Simulation summary

| compound | space group | case | measured | method | remark | result |
|---|---|---|---|---|---|---|
| monoclinic SiGe2N4 | P2_1/m | under 12 GPa pressure | - | PBEsol | - | volume 11 Å³/atom |
| monoclinic AgCu3As4S4 | Pm | -1% (001) biaxial strain | - | PET-OMat-S (machine-learned potential) | - | energy relative to the unstrained cell 1.305 meV/atom; mean in-plane stress, positive in tension -1.024 GPa |
| Hg2STe | R3m | +0.75% uniaxial strain along [11-20] | - | LDA | - | volume 29 Å³/atom |
| triclinic WMoS3O | P1 | - | - | CHGNet 0.3.0 (machine-learned potential) | doubtful: the cells may differ in a second way, such as a distortion that only some of them made, so their differences needn't come from the stated change | energy relative to the Amm2 order -23.20 meV/atom |
| In2S3 | R-3 | - | - | PBE | - | lowest optical phonon at the zone centre (negative if imaginary) 57.50 cm⁻¹ |
| monoclinic W3MoSe2Te6 | Pm | -1.5% (001) biaxial strain | - | r²SCAN+D3(BJ) | - | lattice constant a 6.055 Å; lattice constant b 3.393 Å; lattice constant c 14.12 Å; density 8.997 g/cm³; mean distance to the nearest neighbour 2.673 Å; shortest distance from Te to its first shell of neighbours 2.690 Å |
| monoclinic Mn3NiCu2Al6 | P2/m | - | - | PBE | - | formation energy -0.3 eV/atom |
| C | Fd-3m | - | volume 5.67 Å³/atom (293 K, diffraction) | LAK | - | volume 6 Å³/atom |